Computed values

According to DFT (PBEsol), the Ta-Ru compound Ta3Ru2 in R-3m, no. 166 has an average volume per atom of 15.8 Å^3/atom.
According to DFT (r2SCAN), ZnBe5O6 in P31m has an average volume per atom of 7.5 Å^3/atom.
According to r²SCAN+rVV10, Be4AsTe3 in I-42m, no. 121 has an average volume per atom of 20.8 Å^3/atom.
According to r²SCANh, AlZnON in Pna21, no. 33 has an average volume per atom of 11.0 Å^3/atom.
According to r²SCAN+rVV10, beryllium tin telluride (BeSnTe2) in P3m1, no. 156 has an average volume per atom of 28.3 Å^3/atom.
According to DFT (r2SCAN), BeSiSb2 in I-42d, no. 122 has an average volume per atom of 24.6 Å^3/atom.
At the r²SCAN+rVV10 level, Si3C13 in P2, no. 3 shows an average volume per atom of 8.8 Å^3/atom.
According to DFT (r2SCAN), Zr3Li2NaSe4S2 in Fddd, no. 70 has an average volume per atom of 19.6 Å^3/atom.
At the DFT (r2SCAN) level, thorium niobium nitride (Th2NbN3) in Immm, no. 71 shows an average volume per atom of 15.6 Å^3/atom.
At the hybrid DFT (HSE06) level, magnesium beryllium sulfide (MgBe2S3) in P3m1, no. 156 shows an average volume per atom of 16.9 Å^3/atom.
At the r²SCAN+D4 level, MoNF in P63mc, no. 186 shows an average volume per atom of 12.2 Å^3/atom.
At the DFT (r2SCAN) level, PtGe4As2 in Pnma (no spin) shows an average volume per atom of 21.1 Å^3/atom.
According to r²SCAN+rVV10, Ba9AgCd4Sb9 in Pmc21 has an average volume per atom of 35.8 Å^3/atom.
At the r²SCAN+D4 level, titanium(IV) sulfide in R-3m, no. 166 shows an average volume per atom of 20.1 Å^3/atom. Experiment gives TiS2 (C2/m) a volume of 39.12 Å³/atom (diffraction).
At the r²SCAN+rVV10 level, sodium cadmium phosphide (Na4CdP2) in C2, no. 5 shows an average volume per atom of 22.1 Å^3/atom.
At the DFT (r2SCAN) level, AlBeSiO3N in Pm, no. 6 shows an average volume per atom of 10.0 Å^3/atom.
According to r²SCAN+rVV10, indium sulphide in R-3m, no. 166 has an average volume per atom of 22.4 Å^3/atom. As measured, In2S3 (R-3c) has a volume of 21.83 Å³/atom (diffraction).
According to DFT (r2SCAN), titanium beryllium boride (Ti3BeB5) in Imma, no. 74 has an average volume per atom of 8.9 Å^3/atom.
According to DFT (r2SCAN), InGa3N4 in P63mc has an average volume per atom of 12.4 Å^3/atom.
At the DFT (r2SCAN) level, the Ce-Pd-Ga compound Ce4PdGa12 in Im-3m, no. 229 shows an average volume per atom of 19.5 Å^3/atom.
According to DFT (r2SCAN), the Os-Ir compound OsIr in Pmma, no. 51 has an average volume per atom of 14.1 Å^3/atom.
According to r²SCAN+rVV10, Bi8Ir3Rh4NiHf7Lu in R3m, no. 160 has an average volume per atom of 21.5 Å^3/atom.
At the DFT (r2SCAN) level, thallium zinc telluride (Tl2ZnTe2) in Ibam, no. 72 shows an average volume per atom of 34.1 Å^3/atom.
At the DFT (r2SCAN) level, YSbO4 in C2/c, no. 15 shows an average volume per atom of 12.4 Å^3/atom.